crystal  symmetry  case  experiment  functional  remark  result
trigonal GaAl$_{2}$PAs$_{2}$  P3m1  +0.75% biaxial strain in the (0001) plane  -  DFT (PBE)  -  strain normal to the (0001) plane -0.347 %
Pt2Al3  P-3m1  -  -  PW91  -  density of states within about 0.2 eV of the Fermi level 0.176 states/eV per atom
CoS2  Pa-3  at 4.5 GPa  -  DFT (PBE)  -  density of states within about 0.4 eV of the Fermi level 0.744 states/eV per atom
hexagonal WMo$_{2}$C$_{3}$  P$\bar{6}$m2  -  -  DFT (PBEsol)  -  lattice constant a 2.894 Å; lattice constant c 8.441 Å; density 11.17 g/cm³; mean distance to the nearest neighbour 2.183 Å; shortest distance from W to its first shell of neighbours 2.187 Å; longest distance from W to its first shell of neighbours 2.187 Å
Ga2AlAs3  P-4m2  +4.5% biaxial strain in the (110) plane  -  PBE+D3(BJ)  doubtful: the gap is so narrow that the bands may be inverted  mean electron mass 0.03 m_e
AlB2-type HfB2  P6/mmm  -  -  DFT (r2SCAN)  -  lowest optical phonon at the zone centre (negative if imaginary) 447.4 cm⁻¹
trigonal WMo$_{2}$N$_{3}$  P$\bar{3}$m1  -2% uniaxial strain along [1-100]  -  DFT (PBEsol)  -  lattice constant a 2.792 Å; lattice constant c 17.12 Å; density 11.85 g/cm³; mean distance to the nearest neighbour 2.153 Å; shortest distance from N to its first shell of neighbours 2.145 Å; longest distance from N to its first shell of neighbours 2.174 Å
cubic Mn$_{3}$IrN  Pm$\bar{3}$m  +1% biaxial strain in the (001) plane  -  DFT (PBEsol)  doubtful  density 11.87 g/cm³; mean distance to the nearest neighbour 2.014 Å; shortest distance from Mn to its first shell of neighbours 1.846 Å; longest distance from Mn to its first shell of neighbours 1.875 Å; strain normal to the (001) plane -0.574 %
Ru3Co2Ni  P-3m1  on the lattice of Fe3Co2Ni  -  vdW-DF-cx  -  net moment 0.41 μB/atom
ZrGeTe  P4/nmm  -1.2% uniaxial strain along [001]  unstrained ZrGeTe (tetragonal ZrSiS-type (PbFCl-type), P4/nmm): band gap = 0 eV (metallic, no gap)  DFT-LDA  -  computed band gap 0.00 eV
hexagonal NbTi$_{2}$MoS$_{8}$  P$\bar{6}$m2  -  -  GFN1-xTB (tight binding)  -  density of states within about 0.4 eV of the Fermi level 0.638 states/eV per atom
wurtzite CuCl  P6$_{3}$mc  -  volume = 21.25 Å³/atom (diffraction)  DFT (PBE)  -  volume 20.0 Å³/atom